Computed values

AuScSi (P-6m2) | DFT-r2SCAN | volume 18 Å³/atom; vs measured: volume 17.42 Å³/atom (diffraction)
TaZrHfTe6 (Cm) | r2SCAN+rVV10 | volume 29 Å³/atom
PbY3GeSi2 (P-1) | DFT-PBEsol | volume 22 Å³/atom
Rh3PdCa2Ge2P2 (C2) | BEEF-vdW | volume 18 Å³/atom
Zn6AuPd3Ni2 (I4mm) | DFT-r2SCAN | volume 13 Å³/atom
zinc monoselenide (Cmc2_1) | DFT-r2SCAN | volume 23 Å³/atom; vs measured: ZnSe (F-43m): volume 22.55 Å³/atom (diffraction)
Pt4Sc2PrLaGe4 (C2/m) | MACE-MPA-0 (machine-learned potential) | volume 20 Å³/atom
Sc6CuTeSe (P-6) | DFT-HSE06 | volume 21 Å³/atom